Simulation summary

Q: What does PBE give for VMgLiO₄ in Cmcm?
A: The relative permittivity εr (electronic contribution, averaged over directions) is 3.566 and the static refractive index n(0) averaged over directions is 1.888.

Task: estimate the PBEsol result for SnZn₂Mg₂SiO₈ in Imm2.
Answer: relative permittivity εr (electronic contribution, averaged over directions) 4.040 and static refractive index n(0) averaged over directions 2.010

Task: estimate the PBE result for AlLiNa₂F₆ in Fm3̄m.
Answer: relative permittivity εr (electronic contribution, averaged over directions) 1.938, static refractive index n(0) averaged over directions 1.392 and ne − no 0.000

Q: What does PBE give for AlB₃N₄ in P4̄3m?
A: The relative permittivity εr (electronic contribution, averaged over directions) is 4.643.

Q: What does PBEsol give for Mg₆P₃Br₂Cl in R32 (remark: doubtful)?
A: The relative permittivity εr (electronic contribution, averaged over directions) is 5.819 and the static refractive index n(0) averaged over directions is 2.412.

Task: estimate the PBE result for AlIn3O6 in R3.
Answer: relative permittivity εr (electronic contribution, averaged over directions) 4.677 and static refractive index n(0) averaged over directions 2.163

Task: estimate the PBE+D3(BJ) result for In3GaSe2S2 in P3m1 (remark: doubtful).
Answer: relative permittivity εr (electronic contribution, averaged over directions) 7.711 and static refractive index n(0) averaged over directions 2.777

Task: estimate the PBE+D3(BJ) result for Si2SeS3 in Cm.
Answer: relative permittivity εr (electronic contribution, averaged over directions) 4.528 and static refractive index n(0) averaged over directions 2.128

Task: estimate the PBEsol result for Ba2AlTaO6 in Fm-3m.
Answer: relative permittivity εr (electronic contribution, averaged over directions) 4.712, static refractive index n(0) averaged over directions 2.171 and ne − no 0.000

Task: estimate the PBE result for Ga₂InSc₃N₆ in R3.
Answer: relative permittivity εr (electronic contribution, averaged over directions) 6.777 and static refractive index n(0) averaged over directions 2.603

Q: What does PBEsol give for Y₄O₄TeSe in Cmmm?
A: The relative permittivity εr (electronic contribution, averaged over directions) is 6.772 and the static refractive index n(0) averaged over directions is 2.602.

In the lab, ZnTe (F-43m) shows an electronic permittivity of 7.3 (optical dielectric constant).
Task: estimate the PBE result for ZnTe in F-43m (remark: doubtful).
Answer: relative permittivity εr (electronic contribution, averaged over directions) 9.171

Task: estimate the PBE result for GaAl₅N₆ in P31m.
Answer: relative permittivity εr (electronic contribution, averaged over directions) 4.739, static refractive index n(0) averaged over directions 2.177 and ne − no 0.046

Task: estimate the PBEsol result for PbCsBr₂Cl in P4/mmm (remark: doubtful).
Answer: relative permittivity εr (electronic contribution, averaged over directions) 4.099 and static refractive index n(0) averaged over directions 2.025

Experimentally, Si3N4 (P63/m) has an electronic permittivity of 4. Experimentally, Si3N4 (amorphous) has a refractive index of 2.06 (at 436 nm).
Task: estimate the PBEsol result for gamma-Si3N4 in Fd-3m.
Answer: relative permittivity εr (electronic contribution, averaged over directions) 5.302, static refractive index n(0) averaged over directions 2.303 and ne − no 0.000

When NaF (Fm-3m) is measured, the electronic permittivity is 1.74 (NaCl structure, square of refractive index) and the refractive index is 1.32.
Q: What does r2SCAN+D4 give for B1 NaF?
A: The relative permittivity εr (electronic contribution, averaged over directions) is 1.818, the static refractive index n(0) averaged over directions is 1.348 and the ne − no is 0.000.

Q: What does PBEsol give for Zn₃Si₂GeN₆ in C2/m?
A: The relative permittivity εr (electronic contribution, averaged over directions) is 7.306 and the static refractive index n(0) averaged over directions is 2.703.

When ZnSiP2 (I-42d) is measured, the electronic permittivity is 9.26 (in the basal plane, 300 K, infrared reflectivity) and the refractive index is 3.06 (at 900 nm, in the basal plane, 300 K).
Q: What does PBE give for chalcopyrite ZnSiP₂ in I4̄2d?
A: The relative permittivity εr (electronic contribution, averaged over directions) is 10.56 and the static refractive index n(0) averaged over directions is 3.250.

Task: estimate the PBE result for Sn₃ZrO₈ in I4̄2m.
Answer: relative permittivity εr (electronic contribution, averaged over directions) 5.423 and static refractive index n(0) averaged over directions 2.329

Q: What does PBE give for Mg₄Ca₂As₃N in Cm (remark: doubtful)?
A: The relative permittivity εr (electronic contribution, averaged over directions) is 9.163 and the static refractive index n(0) averaged over directions is 3.027.

Q: What does PBEsol give for AlBi₂ScO₆ in R3?
A: The relative permittivity εr (electronic contribution, averaged over directions) is 6.271.

Task: estimate the PBE result for K3NaTe2 in P-4m2.
Answer: relative permittivity εr (electronic contribution, averaged over directions) 3.694, static refractive index n(0) averaged over directions 1.922 and ne − no -0.003

Task: estimate the PBEsol result for Al₂LiNaO₄ in C222₁.
Answer: relative permittivity εr (electronic contribution, averaged over directions) 2.698 and static refractive index n(0) averaged over directions 1.643

Task: estimate the PBE result for AlScIn₂N₄ in P2/m (remark: doubtful).
Answer: relative permittivity εr (electronic contribution, averaged over directions) 9.005 and static refractive index n(0) averaged over directions 3.001